Calculated properties

compound; space group; system; method; remark; result; expt.
BiNaS2(001) surface; C2/c; -; r2SCAN meta-GGA; -; γ_surf 0.29 J/m²; -
AlGa7Li5NaSb2Te12; P1; -; HSE06 hybrid DFT; -; calculated band gap 1.91 eV; -
Sn3PtPb2O12(010) surface; P2/c; -; r2SCAN+rVV10; -; γ_surf 1.38 J/m²; -
Zr4YK6Se10; R3m; -; r2SCAN+rVV10; -; volume 27.3 A^3/atom; -
Li24MgZn7P4; P3m1; (0001) surface; r2SCAN meta-GGA; on the first side of (0001), next to Li, Mg and Zn; r2SCAN final-state (FS) energy of N2 split into neighbouring adsorbates -1.49 eV; -
GaHf4Ge(103) surface; I422; -; r2SCAN meta-GGA; -; γ_surf 2.26 J/m²; -
SrLaMgTaO6; P21; -; HSE06 hybrid DFT; -; calculated direct band gap 5.92 eV; -
MnLaSb2; P4/nmm; -; r2SCAN meta-GGA; -; "modulus of elasticity in shear 40 GPa; Young's modulus E 99 GPa"; -
BiTl3O3; P-1; -; r2SCAN+rVV10; -; energy barrier for interlayer sliding 7.32 meV/Å^2; -
NaKSi2O5; P-1; -; r2SCAN+rVV10; -; volume 14.0 A^3/atom; NaKSi2O5 (P21/c): volume 14.52 Å³/atom (diffraction)
AgTi12C8O8; R-3m; -; r2SCAN meta-GGA; -; ΔE_f -1.79 eV/atom; -
BeLi2GeTe4; I-4; -; r2SCAN+rVV10; -; bulk modulus K 33 GPa; -
Rh2Y2Li; P4/mbm; -; DFT (PBEsol); -; total magnetic moment per atom 0.00 μ_B/atom; -
Ga6Ag5O12(100) surface; I-4; -; r2SCAN meta-GGA; -; γ_surf 0.99 J/m²; -
NiCo5GeSi; Pmmn; -; r2SCAN meta-GGA; -; total magnetic moment per atom 0.94 μ_B/atom; -
Si2O7B2; P321; -; HSE06 hybrid DFT; -; calculated band gap 7.64 eV; -
Ba2NiH4; Pnma; -; r2SCAN+rVV10; -; volume 15.4 A^3/atom; -
GaNi2Si3(201) surface; P-4m2; no spin; r2SCAN meta-GGA; -; γ_surf 1.46 J/m²; -
Ti12O25; C2/m; -; r2SCAN meta-GGA; -; "density 3.77 g cm⁻³; ΔE vs. competing phases 37 meV per atom; E_coh per atom 6.64 eV/atom"; -
TlCd2O5B; Pbam; -; DD-r2SCANH with spin-orbit coupling; -; calculated band gap 2.53 eV; -
MgHgGeTe4; I-4; interstitial Ag; r2SCAN+rVV10; -; change in the cell's net magnetic moment due to a single silver interstitial 0.00 μB; -
AgBi2CuCl8; P2/c; -; r2SCAN meta-GGA; -; ΔE_f -0.94 eV/atom; -
Sn12EuSr3O16; P-6; -; r2SCANh; -; volume 18.1 A^3/atom; -
SrCdHf2O6; P42/nmc; -; r2SCAN meta-GGA; -; total magnetic moment per atom 0.00 μ_B/atom; -
CaO2; C2/c; -; the study of doping limits (r2SCAN, against HSE06's band edges); -; p-type Fermi-level pinning energy above the valence-band maximum -0.64 eV; -
Zr4Sc4C7; I4/mmm; -; r2SCAN meta-GGA; the magnetic order is undecided; "maximum local moment m_max 0.04 μB; μ_0M 0.06 T; magnitude of the spin polarisation of the Fermi-level density of states 2 %"; -
Y5Tl3O12; R-3; -; HSE06 hybrid DFT; -; calculated band gap 2.79 eV; -
MgY2SiO6; P2_1/c; -; r2SCAN0; -; "calculated direct band gap 8.74 eV; calculated band gap in the presence of spin-orbit coupling 8.63 eV; density 5.33 g cm⁻³; ΔE vs. competing phases 63 meV per atom"; -
GaCuK2As2; P4_2/m; -; r2SCAN+rVV10; -; bulk modulus K 27 GPa; -
Al12C5S8; I-4; -; r2SCAN+rVV10; -; bulk modulus K 104 GPa; -
TiBa3O5(100) surface; P4/ncc; -; r2SCAN meta-GGA; -; γ_surf 0.67 J/m²; -
HfSr2GeO6(210) surface; Fm-3m; -; r2SCAN meta-GGA; -; γ_surf 1.55 J/m²; -